According to PET-OMat-S (machine-learned potential), trigonal SiSn (P3m1) has a mean atomic volume of 27.8 A^3/atom.
According to PBE+D3, fluorite-type silicon dioxide has a mean atomic volume of 7.9 A^3/atom. Measurements on SiO2 (P3221) find a volume of 13.03 Å³/atom (diffraction).
At the DFT-PBEsol level, orthorhombic ZrHf2NbN4 (Cmmm) (-2.4% uniaxial strain parallel to [010]) shows a mean atomic volume of 11.1 A^3/atom.
At the DFT-PBEsol level, orthorhombic CuMnAs (Pmm2) (biaxial ε_∥ = +1%, (001) plane) shows a mean atomic volume of 13.9 A^3/atom.